DFT results

* marcasite-type OsP2: PBE0 lattice constant a 5.085 Å, lattice constant b 5.892 Å, lattice constant c 2.910 Å; vs experimental value: a = 5.101, b = 5.902, c = 2.918 Å (on the paper's own axes)